Pt2Mo-type MoNi₂ in Immm, No. 71 | DFT (PBE) (remark: doubtful: it includes the strain energy of another functional's geometry) | E_form: -0.08 eV/atom
Ga2TeSe in P-3m1 | PBE0@PBE | computed energy band gap: 1.69 eV; vs lab value: GaTe0.5Se0.5 (alloy, monoclinic, C2/m): band gap 1.8 eV (nanostructure, photoluminescence)
B₄TaV in Immm, No. 71 | DFT (PBEsol) (remark: doubtful: it includes the strain energy of another functional's geometry) | E_form: -0.73 eV/atom
sphalerite SeZn | PET-OMAD-S (machine-learned potential) | highest Γ-point phonon frequency of the simulation cell: 211.7 1/cm
GaInO₆Sc₂ in R3, No. 146, neutral gallium vacancy, 40-atom supercell | DFT (PBE) | computed largest gap near E_F: 3.146 eV | computed HOMO-LUMO energy gap ΔE_HL: 0.052 eV
HMoP in P6̄m2, No. 187 | DFT (PBE) | DOS within ~0.2 eV of E_F: 0.313 states/eV per atom
C₂SiTa in P3m1, No. 156, neutral carbon vacancy (site 6 of 6), 36-atom supercell | DFT (PBE) | DOS within ~0.4 eV of E_F: 0.343 states/eV per atom
GaAl2Sb3 in Imm2 | DFT (PBEsol) | lattice parameter a: 4.348 Å | b: 13.05 Å | lattice parameter c: 6.150 Å
Cs4RbCa2As3 in I4/mmm | DFT (PBE) (remark: doubtful: the gap is so narrow that the bands may be inverted) | conduction-band effective mass: 0.18 m0
Ga2AlAs2Sb in P3m1, Fe substituting for Ga (next to 1 As and 3 Sb), 1 in 8 | HSEsol | computed HOMO-LUMO energy gap ΔE_HL: 0.000 eV
GeHfO₇Sc₂ in Cm, No. 8 | DFT (r2SCAN) | volume per atom: 13.5 Å^3/atom
GaIn₅Se₆, neutral gallium-on-selenium antisite (site 5 of 6) in a sheet, 36-atom supercell | DFT (r2SCAN) (remark: doubtful) | CBM depth below vacuum: 5.08 eV
SiGe4C in Cm | PBE+D3(BJ) (remark: doubtful: it includes the strain energy of another functional's geometry) | E_form: 0.36 eV/atom
MoPdS₆Ti in Cm, No. 8, 2D sheet, 2 layers thick | PBE+D3(BJ) | energy of cleavage: 0.59 J/m^2
C₂NiY in Amm2, No. 38, (010) face, 4.5 Å thick film | DFT-LDA (remark: doubtful: it includes the strain energy of another functional's geometry) | surface formation energy: 2.50 J/m^2
C54 TiSi2 in Fddd, (010) surface, 10.3 Å film | AM05 (remark: doubtful: it includes the strain energy of another functional's geometry) | surface formation energy: 2.28 J/m^2